DFT results

AuPd<sub>3</sub>In<sub>2</sub> (Amm2, #38) | DFT-r2SCAN | density 12.14 g/cm³ | mean distance to the nearest neighbour 2.775 Å | lattice constant a 4.272 Å | lattice constant b 3.649 Å | lattice constant c 13.09 Å | mean distance from the Pd site to its 12 nearest neighbours 2.906 Å
rock-salt BaO (Fm-3m), -1.2% biaxial strain in the (001) plane | DFT-r2SCAN | volume 21.0 Å³/atom
Ge<sub>3</sub>S<sub>5</sub>Se (Cm, #8) | r2SCAN+D3(BJ) (remark: without LO-TO splitting) | highest zone-center phonon 389 cm-1
CuAu-ordered copper indium telluride (P-4m2, #115) | DFT-r2SCAN | calculated band gap 0.31 eV [experiment: CuInTe2 (I-42d): band gap = 1.0 eV]
ordered Mg<sub>0.75</sub>Cd<sub>0.25</sub>Se (R-3m, #166), in the unit cell of Mg<sub>3</sub>ZnSe<sub>4</sub> | LDA+U | calculated smallest direct gap 1.373 eV
Rb<sub>2</sub>SO<sub>2</sub>F<sub>4</sub> (I4/mmm, #139) | DFT-HSE06 | bulk modulus 19 GPa
tetragonal γ-lithium metaaluminate | optB88-vdW | calculated band gap 4.88 eV
AlOPS3 (P1) | DFT-r2SCAN | formation energy -1.19 eV/atom
cuprite (dicopper oxide), uniaxial [110] strain of -1.5% | DFT-HSE06 | calculated smallest direct gap 2.047 eV [experiment: unstrained Cu2O (Pn-3m): band gap = 2.2 eV (direct)]
η-AuSn<sub>4</sub> (Ccce, #68), uniaxial ε_[100] = +1.6%, ε<sub>⊥</sub> = 0 | MVS | density of states within about 0.2 eV of the Fermi level 0.380 states/eV per atom
SrLaAgGe (F-43m) | AM05 | calculated band gap 0.00 eV
MgZn<sub>3</sub>Se<sub>3</sub>Te (Pmm2, #25) | AM05+U | electron effective mass 0.13 m_e
AgGaTe<sub>2</sub> (silver gallium telluride) (I-42d, #122), under biaxial strain of +1.5% in the (110) plane | PET-OMat-S (machine-learned potential) | energy relative to the unstrained cell 3.150 meV/atom | mean in-plane stress, positive in tension 1.041 GPa
TiZrV<sub>2</sub>N<sub>4</sub> (P3m1, #156) | PBEsol+DMFT | largest lasting moment of a d shell in the paramagnet 0.402 μB | largest instantaneous moment of a d shell 1.846 μB | mass enhancement of the quasiparticles 1.359
V<sub>5</sub>Pt (Cmmm, #65) | DFT-HSE06 | density of states within about 0.2 eV of the Fermi level 0.563 states/eV per atom
InGa5P6 (Pmm2) | DFT-r2SCAN | formation energy -0.49 eV/atom
Pd<sub>2</sub>Cu<sub>2</sub>InSn (I4mm, #107), under biaxial strain of +1.6% in the (110) plane | DFT-PBEsol | lowest optical phonon at the zone centre (negative if imaginary) 72.32 cm⁻¹
NaErPoTe (R-3m, #166) | DFT-PBEsol (remark: not the ground state) | magnetic moment 0.69 μB/atom
Mg<sub>3</sub>CdTeS<sub>3</sub> (R3m, #160), uniaxial [11-20] strain of +0.5% | DFT-PBEsol (remark: without LO-TO splitting) | highest zone-center phonon 319 cm-1
Mn<sub>6</sub>AlGaN<sub>2</sub> (Fm-3m, #225) | DFT-PBEsol | elastic constant C44 133.3 GPa | largest spin moment on one atom 0.899 μB | Poisson's ratio (Hill average) 0.251 | longitudinal speed of sound in a polycrystal 8.001 km/s | transverse speed of sound in a polycrystal 4.611 km/s | elastic Debye temperature 700.3 K
Pb<sub>2</sub>Cd<sub>3</sub>S<sub>3</sub>Te<sub>2</sub> (R3m, #160) | DFT-r2SCAN | formation energy -0.55 eV/atom
CuPt-ordered GaP<sub>0.5</sub>As<sub>0.5</sub>, under biaxial strain of +0.5% in the (0001) plane | DFT-HSE06 | calculated band gap 1.83 eV [experiment: unstrained GaP0.5As0.5 (alloy, F-43m): band gap = 2.05 eV]
BaSbO3 (R3) | DFT (LDA) (remark: doubtful: it includes the strain energy of another functional's geometry) | formation energy -2.31 eV/atom
MgPt<sub>4</sub>AgSb (P4/mmm, #123) | DFT-PBEsol | density of states within about 0.2 eV of the Fermi level 0.270 states/eV per atom | shear modulus (Hill average) 59.82 GPa | Young's modulus (Hill average) 160.9 GPa | elastic constant C11 231.1 GPa | elastic constant C12 151.8 GPa | elastic constant C13 143.5 GPa